Computed values

HAl5O8 [P63mc]; hybrid DFT (HSE06); theoretical widest gap near the Fermi level: 6.960 eV; theoretical gap between filled and empty levels: 6.960 eV
GeSi3O8 [Cmmm], substitutional N on the O site (site 1 of 3), 1 in 16; rVV10; theoretical widest gap near the Fermi level: 2.848 eV; theoretical gap between filled and empty levels: 0.624 eV
cubic SrF2 [Fm-3m], substitutional Ca on the Sr site, 1 in 8; DFT-PBEsol; theoretical widest gap near the Fermi level: 6.851 eV; theoretical gap between filled and empty levels: 6.851 eV
Bi2Te3, substitutional Zn on the Bi site in a sheet, 12.5% Zn; PBEsol+D3(BJ); theoretical widest gap near the Fermi level: 1.028 eV; theoretical gap between filled and empty levels: 0.000 eV
CrSiTe3, 2D slab; HSEsol (remark: doubtful: the k-points may have missed a band edge, or a crossing of bands); theoretical widest gap near the Fermi level: 1.369 eV; theoretical gap between filled and empty levels: 1.369 eV
ScIn2AlN4 [P-42m]; AM05; theoretical widest gap near the Fermi level: 1.430 eV; theoretical gap between filled and empty levels: 1.430 eV
half-Heusler LiMgBi [F-43m], neutral Li-on-Mg antisite defect, 24-atom cell; hybrid DFT (HSE06); theoretical widest gap near the Fermi level: 1.052 eV; theoretical gap between filled and empty levels: 0.000 eV [experiment: undoped LiMgBi (antifluorite type, F-43m): band gap = 0.4 eV]
HfSnS3Se [P3m1]; DFT-PBE; theoretical widest gap near the Fermi level: 0.521 eV; theoretical gap between filled and empty levels: 0.521 eV
Bi2O2Se [I4/mmm], substitutional Pb on the Bi site, 10% Pb; HSE06+D3(BJ) (remark: doubtful: the moment doesn't fit the electron count, so bands are partly filled on this k-mesh); theoretical widest gap near the Fermi level: 1.008 eV; theoretical gap between filled and empty levels: 0.000 eV; net spin moment of the cell: 0.500 μB; largest spin moment on one atom: 0.049 μB
PbMgSeTe [R3m], neutral Te-on-Mg antisite defect, 28-atom cell; HSEsol; theoretical widest gap near the Fermi level: 0.989 eV; theoretical gap between filled and empty levels: 0.989 eV
Ba3ZrHf2O9 [P4/mmm], Ga substituting for Hf, 1 in 4; DFT (LDA); theoretical widest gap near the Fermi level: 3.270 eV; theoretical gap between filled and empty levels: 0.000 eV
Pb5S3Se2 [C2/m], neutral S interstitial, 30-atom cell; HSE06@PBE; theoretical widest gap near the Fermi level: 0.905 eV; theoretical gap between filled and empty levels: 0.905 eV
MgInAlO4 [Imma]; AM05; theoretical widest gap near the Fermi level: 2.711 eV; theoretical gap between filled and empty levels: 2.711 eV
AlInN2 [R3m]; optB88-vdW; theoretical widest gap near the Fermi level: 1.057 eV; theoretical gap between filled and empty levels: 1.057 eV [experiment: Al0.5In0.5N (alloy, wurtzite, P63mc): optical gap = 2.56 eV (film, sputtered on sapphire, degenerate n-type 10^20-10^21 cm-3, Burstein-Moss shifted)]
La2TaNbO8 [P2], neutral Ta interstitial, 24-atom cell; AM05 (remark: doubtful: the moment doesn't fit the electron count, so bands are partly filled on this k-mesh); theoretical widest gap near the Fermi level: 2.276 eV; theoretical gap between filled and empty levels: 0.000 eV
SrHfO3 [Cmcm]; HSE06@PBE; theoretical widest gap near the Fermi level: 5.795 eV; theoretical gap between filled and empty levels: 5.795 eV [experiment: SrHfO3 (cubic perovskite, Pm-3m): band gap = 6.1 eV]
MgZnO2 [P4/mmm], neutral Zn vacancy, 32-atom cell; DFT (LDA) (remark: doubtful: the moment doesn't fit the electron count, so bands are partly filled on this k-mesh); theoretical widest gap near the Fermi level: 1.868 eV; theoretical gap between filled and empty levels: 0.000 eV [experiment: Mg0.5Zn0.5O (alloy): band gap = 4.5 eV (film, metastable solid solution)]
CdBr2, 2D slab; DFT (r2SCAN); theoretical widest gap near the Fermi level: 3.970 eV; theoretical gap between filled and empty levels: 3.970 eV
zinc-blende AlAs [F-43m]; rev-vdW-DF2; theoretical widest gap near the Fermi level: 1.475 eV; theoretical gap between filled and empty levels: 1.475 eV [experiment: band gap = 2.13 eV (zincblende, 300 K, indirect)]
La2GaAlO6 [R-3], substitutional Hg on the Ga site, 1 in 4; vdW-DF-C09; theoretical widest gap near the Fermi level: 3.490 eV; theoretical gap between filled and empty levels: 0.000 eV
Sb4Te5Se [P1], neutral Te interstitial, 30-atom cell; r2SCAN0; theoretical widest gap near the Fermi level: 0.980 eV; theoretical gap between filled and empty levels: 0.980 eV
MgZn3O4 [Pm-3m], neutral interstitial F atom, 32-atom cell; HSE06@PBE; theoretical widest gap near the Fermi level: 2.558 eV; theoretical gap between filled and empty levels: 2.558 eV; net spin moment of the cell: 1 μB; largest spin moment on one atom: 0.308 μB [experiment: Mg0.25Zn0.75O (alloy, wurtzite, P63mc): band gap = 3.8 eV (film, 300 K, optical absorption)]
willemite-II Si3N4 [I-43d]; DFT-PBEsol; theoretical widest gap near the Fermi level: 3.896 eV; theoretical gap between filled and empty levels: 3.896 eV [experiment: Si3N4 (amorphous): band gap = 5.0 eV (298 K)]
Ta2O5 [Pbam], substitutional Zr on the Ta site, 1 in 8; HSEsol; theoretical widest gap near the Fermi level: 3.670 eV; theoretical gap between filled and empty levels: 0.191 eV; net spin moment of the cell: 0.999 μB; largest spin moment on one atom: 0.379 μB [experiment: undoped Ta2O5 (phase not stated): band gap = 4.0 eV (approximate)]